- Au3Cd (space group I4/mmm): LDA V/N 17 Å3/atom [expt.: Au3Cd (P4/mmm): volume 17.46 Å³/atom (diffraction)]
- tetragonal Mg4VO5 (space group I4/m), parallel spin configuration: HSE06 largest local spin magnetic moment μ_spin 2.629 μB
- rhombohedral CaBr2 (space group R-3m), at the lattice parameters of SrBr2: rev-vdW-DF2 mh* (harmonic average over directions) 1.139 mₑ
- V2Cu3 (space group I4/mmm): r²SCAN (remark: doubtful: the average over energy may be far from the value at the Fermi level itself, and can even change the other way) density of states within about 0.2 eV of the Fermi energy 0.906 states/eV per atom
- Ge5Si7C4 (space group Pm), +2% uniaxial strain along [001]: PBEsol+D3(BJ) density of states within about 0.4 eV of the Fermi energy 0.106 states/eV per atom
- rhombohedral Nb2V3Mo2 (space group R-3m): MACE-MPA-0 (machine-learned potential) lowest q = 0 optical phonon frequency ν_opt (minus sign if imaginary) 152.2 cm^-1
- orthorhombic Ca2BiGaS5 (space group Cmc21), pressurized to 6 GPa: r²SCAN mh* (harmonic average over directions) 0.611 mₑ
- rhombohedral La2GeI2 (space group R-3m), pressurized to 8 GPa: rev-vdW-DF2 volumetric strain -16.51 %
- monoclinic NbP2 (space group C2/m), -3% biaxial strain parallel to (010), zero out-of-plane strain: SG4 calculated electronic band gap 0.0 eV
- In2AlN3 (space group P3m1), +1.5% uniaxial strain along [0001], other dimensions held: LDA me* 0.07 mₑ
- BaBi2S4 (space group Cmcm): LDA calculated smallest valence-to-conduction band gap at the same k-point 0.815 eV
- tetragonal Pd5Ag2Te (space group I4mm): MS-B86bl enthalpy of formation -0.2 eV atom⁻¹
- monoclinic Si2HCl5 (space group P21/c), pressurized to 0.5 GPa: r2SCAN+D3(BJ) V/N 25 Å3/atom
- hexagonal NbVN2 (space group P-6m2): PBEsol V/N 10 Å3/atom
- cubic antiperovskite Ca3GeO, pressurized to 4 GPa: HSE06 (remark: doubtful: two programs disagree under PBEsol) imaginary part of the refractive index at 193 nm 1.637
- alpha-tetrathiafulvalene (C6H4S4) (space group P21/c), pressurized to 1 GPa: r2SCAN+rVV10 V/N 13 Å3/atom [expt.: C6H4S4 (P21/c) at ambient pressure: volume 14.38 Å³/atom (290 K, diffraction)]
- rhombohedral CdHg3S4 (space group R3m): r²SCAN V/N 26 Å3/atom
- Zr4S4Se3Te (space group P3m1): LDA V/N 23 Å3/atom
- Ba2PbO2S2 (space group P21/m): MACE-MPA-0 (machine-learned potential) (remark: without LO-TO splitting) highest phonon wavenumber at q = 0 (without LO–TO splitting) 494 cm^-1
- cubic AgAl (space group P213): PET-OMAD-S (machine-learned potential) single-crystal elastic constant C11 84.34 GPa, single-crystal elastic constant C12 101.2 GPa, single-crystal elastic constant C44 6.47 GPa
- tetragonal Nb2MnIn (space group P4/mmm), under biaxial strain of -1.5% in the (001) plane: revTPSS density of states within about 0.2 eV of the Fermi energy 0.734 states/eV per atom, Fermi velocity averaged over the Fermi surface 3.622 10⁵ m/s
- 4H hexagonal Ag, +2% uniaxial deformation along [11-20]: LDA V/N 16 Å3/atom [expt.: unstrained Ag (P63/mmc): volume 18.04 Å³/atom (diffraction)]
- orthorhombic Cd3GeS3Te (space group Amm2): r²SCAN mh* (harmonic average over directions) 0.660 mₑ
- tetragonal NbVNi12In2 (space group I4/mmm): PET-OMat-S (machine-learned potential) enthalpy of formation -0.2 eV atom⁻¹
- tetragonal Ba2OsN2 (space group I4/mmm): ωB97X calculated electronic band gap 5.1 eV
- triclinic C7H7BrN2S (space group P-1), pressurized to 2 GPa: optPBE-vdW V/N 11 Å3/atom [expt.: C7H7BrN2S (P-1) at ambient pressure: volume 11.90 Å³/atom (100 K, diffraction)]
- Pt5PdGe3 (space group Amm2): PET-OMat-S (machine-learned potential) V/N 16 Å3/atom
- tetragonal RbMnSe2 (space group I-4m2): PBEsol cell length a 3.944 Å, unit-cell parameter c 13.85 Å, mass density 4.601 g/cm³, mean NN distance 2.672 Å
- WTi2Al3 (space group Amm2): r²SCAN maximum first-shell bond length around tungsten 2.895 Å
- tetragonal CrAu4 (space group I4/m), 120° magnetic spiral: LDA density of states within about 0.4 eV of the Fermi energy 0.514 states/eV per atom, largest local spin magnetic moment μ_spin 3.274 μB, magnetic energy difference ΔE vs. the FM-start calculation -19.33 meV per Cr atom [expt.: CrAu4 (Au4X structure, I4/m): ordered moment 3.2 μB (for Cr, literature magnetic measurement)]
- trigonal CaCd2P2 (space group P-3m1), under biaxial strain of +2% in the (0001) plane: PBEsol V/N 22 Å3/atom [expt.: unstrained CaCd2P2 (P-3m1): volume 22.28 Å³/atom (diffraction)]
- tetragonal Pb4HgTe5 (space group I4/mmm): PBEsol V/N 32 Å3/atom